Calculated properties

HSEsol run on PbCrO4 (space group P21/c) finished: bulk modulus B0 = 45 GPa [experimental value: bulk modulus = 57 GPa (powder, 295 K, X-ray diffraction in a diamond cell)]
PBE run on C54 TiSi2 (space group Fddd) finished: bulk modulus B0 = 142 GPa [experimental value: bulk modulus = 148.9 GPa (single crystal, Hill average of Nakamura's measured elastic constants)]
HSE06 with spin-orbit coupling run on KNb3O8 (space group Cmcm), on the r2SCAN structure finished: theoretical E_gap = 4.12 eV [experimental value: optical gap = 3.06 eV (solid-state synthesis, photocatalyst powder)]
revPBE run on YbP (space group Fm-3m) finished: bulk modulus B0 = 62 GPa [experimental value: bulk modulus = 104 GPa (295 K, synchrotron powder X-ray diffraction under pressure)]
r2SCAN+D3 run on ICl (space group P21/c) finished: formation energy = -0.24 eV atom⁻¹ [experimental value: formation enthalpy = -35 kJ/mol, or -0.181 eV/atom (monoclinic)]
AM05 run on cubic MnIrSn (space group F-43m) finished: formation energy = -0.02 eV atom⁻¹
optB86b-vdW run on rhombohedral B6P (space group R-3m) finished: length of lattice vector a = 5.993 Å, length of lattice vector c = 11.839 Å [experimental value: a = 5.992, c = 11.861 Å (rhombohedral, ceramic, hexagonal setting, powder X-ray diffraction)]
r2SCANh run on orthorhombic GdPd (space group Cmcm) finished: magnetic moment per atom = 3.77 μB/atom
r2SCAN run on monoclinic CuF2 finished: volume = 11.5 Å³/atom [experimental value: volume = 11.45 Å³/atom (diffraction)]
BLYP run on α-Cd3As2 (space group I4_1/acd) finished: length of lattice vector a = 13.261 Å, length of lattice vector c = 26.573 Å [experimental value: a = 12.67, c = 25.48 Å (α, body-centered tetragonal, single crystal, X-ray Weissenberg photographs)]
PBE0 run on m-GaTe finished: high-frequency dielectric constant = 6.96 [experimental value: electronic permittivity = 6.2]
r2SCAN+rVV10 run on orthorhombic SrPbO3 finished: cohesive energy = 4.72 eV atom⁻¹